First-principles data

Al6CuRu5 (Cmmm), neutral vacancy on the Al sublattice (V_Al) (next to 6 Al and 8 Ru), 24-atom host supercell; WC; density of states within about 0.4 eV of the Fermi level: 0.662 states/eV per atom
HgMg6Sn (P4/mmm), neutral vacancy on the Hg sublattice (V_Hg), 32-atom host supercell; DFT (r2SCAN); density of states within about 0.4 eV of the Fermi level: 0.364 states/eV per atom
S2SeSn2Te (P3m1), neutral vacancy on the Te sublattice (V_Te), 24-atom host supercell; r2SCAN+D3(BJ); density of states within about 0.4 eV of the Fermi level: 0.239 states/eV per atom
LaSe3Y2 (Immm); r2SCAN+rVV10; density of states within about 0.4 eV of the Fermi level: 0.500 states/eV per atom
Si3Ti3V2 (P6_3/mcm); MS2; density of states within about 0.4 eV of the Fermi level: 0.607 states/eV per atom
MoN2W (P6_3/mmc), C on the N site (C_N), 1 of 16 replaced; DFT (PBE); density of states within about 0.4 eV of the Fermi level: 0.367 states/eV per atom
rock salt lanthanum monoarsenide, Zr on the La site (Zr_La), 1 of 27 replaced; DFT (PBE); density of states within about 0.4 eV of the Fermi level: 0.151 states/eV per atom
Al8Cr4Th (I4/mmm), Co on the Cr site (Co_Cr), dopant: Co, 25%; LAK; density of states within about 0.4 eV of the Fermi level: 0.412 states/eV per atom; spin polarisation near the Fermi level: -9.21 %; net spin moment of the cell: 6.584 μB; largest spin moment on one atom: 2.999 μB
MgRuSn4 (I4/mcm), Zn on the Mg site (Zn_Mg), 1 of 4 replaced; rVV10 (remark: doubtful); density of states within about 0.4 eV of the Fermi level: 0.248 states/eV per atom
Sc3NSe3 (P-62m); SCAN; density of states within about 0.4 eV of the Fermi level: 0.054 states/eV per atom
GeSi4W3Zr (Cm); rev-vdW-DF2; density of states within about 0.4 eV of the Fermi level: 0.244 states/eV per atom; energy of mixing from W3Ge2Si4 and W3Zr2Si4 in the C2/m structure: 10.04 meV/atom
Ga2NP (P3m1), C on the N site (C_N), dopant: C, 25%; DFT (PBEsol); density of states within about 0.4 eV of the Fermi level: 0.113 states/eV per atom
Se4SnV, 2D slab; DFT (PBEsol) (remark: doubtful: the average over energy may be far from the value at the Fermi level itself, and can even change the other way); density of states within about 0.4 eV of the Fermi level: 0.491 states/eV per atom
La2Al2I (P63/mmc), neutral I vacancy, 40-atom cell; DFT (r2SCAN); density of states within about 0.4 eV of the Fermi level: 0.488 states/eV per atom
ThSi2 (I41/amd); r2SCAN+SOC; density of states within about 0.4 eV of the Fermi level: 0.630 states/eV per atom
NiAl3 (nickel trialuminide) (Cmmm); DFT (PBEsol); density of states within about 0.4 eV of the Fermi level: 0.426 states/eV per atom
Al3S4 (I41/amd), Pb substituting for Al (6-fold site), 1 in 12; DFT (PBE); density of states within about 0.4 eV of the Fermi level: 0.210 states/eV per atom
CSi7Ta8 (Fm-3m); DFT (PBE); density of states within about 0.4 eV of the Fermi level: 0.489 states/eV per atom; energy of mixing from TaC and TaSi in the Fm-3m structure: 29.85 meV/atom
CaSb2Zn2 (P-3m1); r2SCAN+SOC; density of states within about 0.4 eV of the Fermi level: 0.036 states/eV per atom
Sn3Si5C4Ge4 (P3m1), neutral Sn vacancy (next to 3 C), 48-atom cell; optB88-vdW; density of states within about 0.4 eV of the Fermi level: 0.207 states/eV per atom
orthorhombic palladium disulfide (Pbca); DFT-LDA; density of states within about 0.4 eV of the Fermi level: 0.187 states/eV per atom
HfN2Zr (P4/mmm), ε_biaxial = -0.8%, strain plane (001); SCAN; density of states within about 0.4 eV of the Fermi level: 0.287 states/eV per atom
CoMoTi (Ima2); DFT (r2SCAN); density of states within about 0.4 eV of the Fermi level: 0.986 states/eV per atom
MoSi6W2 (Fmmm), neutral Mo-on-Si antisite (Mo_Si) (next to 3 Mo, 5 Si and 2 W), 27-atom host supercell; DFT (PBEsol) (remark: doubtful); density of states within about 0.4 eV of the Fermi level: 0.336 states/eV per atom
Ga6NbTa (C2/m), neutral H at an interstitial site (H_i), 24-atom host supercell; DFT (PBE); density of states within about 0.4 eV of the Fermi level: 0.275 states/eV per atom
HfZrWMo3 (R3m), Ta substituting for Mo, 1 in 12; DFT (PBEsol); density of states within about 0.4 eV of the Fermi level: 0.573 states/eV per atom
Cu (copper) (Fm-3m), substitutional Ag impurity (Ag_Cu), 1 of 27 replaced; DFT-LDA; density of states within about 0.4 eV of the Fermi level: 0.282 states/eV per atom
Sc2Pt (Pnma), (001) surface, 12.4 Å film; DFT (PBE); density of states within about 0.4 eV of the Fermi level: 1.074 states/eV per atom
N2TiZr3 (Amm2); DFT (r2SCAN); density of states within about 0.4 eV of the Fermi level: 0.480 states/eV per atom
C3GePb2SiSn (Pmm2); DFT (r2SCAN); density of states within about 0.4 eV of the Fermi level: 0.052 states/eV per atom; energy of mixing from GeSi3C3Sn and GePb3C3Sn in the Pmm2 structure: 64.46 meV/atom
tetragonal As2BaNi2 (I4/mmm), P on the As site (P_As), dopant: P, 25%; DFT (PBE); density of states within about 0.4 eV of the Fermi level: 0.696 states/eV per atom
Ru (Cmcm); DFT (PBE); density of states within about 0.4 eV of the Fermi level: 0.850 states/eV per atom; Drude plasma energy (mean over directions): 8.688 eV; resistivity times mean free path, ρλ (mean over directions): 4.630 10⁻¹⁶ Ω m²; vs observed: Ru (P63/mmc): product of resistivity and mean free path = 5.06 10⁻¹⁶ Ω m² (film, by Fuchs' model, Fuchs-Sondheimer fit of resistivity against thickness)